r²SCAN predicts that TaSbO$_5$(100) surface (space group P2/c, no. 13) has an E$_{surf}$ of 1.00 J m⁻².
r²SCAN predicts that LuMgAlO$_4$(100) surface (space group Pnma, no. 62) has an ionization potential of 6.93 eV.
r²SCAN predicts that Li$_3$La$_3$W$_2$O$_{12}$ (space group Ia$\bar{3}$d, no. 230) has a Wulff-shape surface energy Σγ_hkl A$_{hkl}$/ΣA_hkl of 0.95 J m⁻², a proportion of the equilibrium particle surface occupied by the dominant facet type of 92 %, a Wulff shape flatness of 1, an elongation of the equilibrium crystal shape of 1, a sphericity (Wulff construction) of 0.92 and a formation energy of a 5 nm nanoparticle of -2.894 eV/atom.
r2SCAN+U+rVV10 predicts that BiCu$_2$O$_4$ (space group I4$_1$/a, no. 88) has a ΔE$_f$ of -0.97 eV/atom.
r2SCAN+rVV10 predicts that ordered In$_{0.5}$Al$_{0.5}$S (space group P6$_3$mc, no. 186) has a crystallographic density D$_x$ of 3.59 g/cc, a decomposition energy ΔE$_d$ (compound minus competing phases) of 180 meV/atom and a cohesive energy E$_c$ of 3.97 eV/atom.
r²SCAN predicts that PrScO3 (space group Pnma) has a G of 88 GPa and an elastic modulus (E) of 225 GPa.
r²SCAN predicts that ZnGeN$_2$ (space group P$\bar{4}$m2, no. 115) has a net magnetization of 0.00 μB/atom.
Measurements on K2ZnO2 (Ibam) find a density of 3.36 g/cm³ (orthorhombic). HSE gives K$_2$ZnO$_2$ (space group Ibam, no. 72) a calculated minimum direct energy gap of 3.62 eV, a crystallographic density D$_x$ of 3.44 g/cc and a decomposition energy ΔE$_d$ (compound minus competing phases) of -16 meV/atom.
r²SCAN predicts that geikielite (MgTiO$_3$) has a Wulff-shape surface energy Σγ_hkl A$_{hkl}$/ΣA_hkl of 1.28 J m⁻², a proportion of the equilibrium particle surface occupied by the dominant facet type of 35 %, a Wulff shape flatness of 1.3, an elongation of the equilibrium crystal shape of 1, a sphericity (Wulff construction) of 0.94 and a formation energy of a 5 nm nanoparticle of -3.136 eV/atom.
r²SCAN predicts that KCa4P2I3 (space group R-3m) has a ΔE$_f$ of -1.63 eV/atom.
r2SCAN+U predicts that ZnNiPt$_3$O$_8$ (space group R$\bar{3}$m, no. 166) has a ΔE$_f$ of -0.91 eV/atom.
r²SCAN predicts that PdPt2Ag12Au21 (space group Pmmm) has a net magnetization of 0.00 μB/atom.
r²SCAN gives NaCaSbO$_4$ (space group P2$_1$/c, no. 14) a calculated energy gap of 3.53 eV.
r²SCAN gives Zr$_5$Ir$_3$Au$_7$ (space group I4mm, no. 107) a net magnetization of 0.00 μB/atom.
In experiments on K2SiF6 (Fm-3m), the volume is 14.99 Å³/atom (diffraction). r²SCAN gives cubic K$_2$SiF$_6$ an atomic volume of 14.4 Å³/atom.
r2SCAN+U gives Co$_3$Sb$_4$O$_6$F$_6$ (space group R3, no. 146) a crystallographic density D$_x$ of 5.31 g/cc and a decomposition energy ΔE$_d$ (compound minus competing phases) of -7 meV/atom.
r²SCAN predicts that CaY$_2$C$_6$ (space group I4/mmm, no. 139) has a ΔE$_f$ of -0.28 eV/atom.
r²SCAN predicts that CaPd$_4$Al(221) surface (space group Cmmm, no. 65) has an E$_{surf}$ of 1.36 J m⁻².
r²SCAN gives CaSn(111) surface (space group Cmcm, no. 63) an E$_{surf}$ of 0.56 J m⁻².
r²SCAN gives BaFeO$_4$(210) surface (space group Pnma, no. 62) an ionization potential of 6.47 eV.
r²SCAN predicts that KCaGd2ScHfO8 (space group P-421m) (remark: the magnetic order is undecided) has a net magnetization of 0.00 μB/atom.
r²SCAN predicts that Hf$_{10}$C$_9$ (space group P$\bar{1}$, no. 2) has a bulk modulus B$_0$ of 224 GPa.
r²SCAN gives Ba$_2$VReO$_8$ (space group I$\bar{4}$, no. 82) a G of 23 GPa and an elastic modulus (E) of 62 GPa.
r²SCAN predicts that Al$_6$Mo$_8$ReN$_{18}$ (space group Amm2, no. 38) has a ΔE$_f$ of -0.91 eV/atom.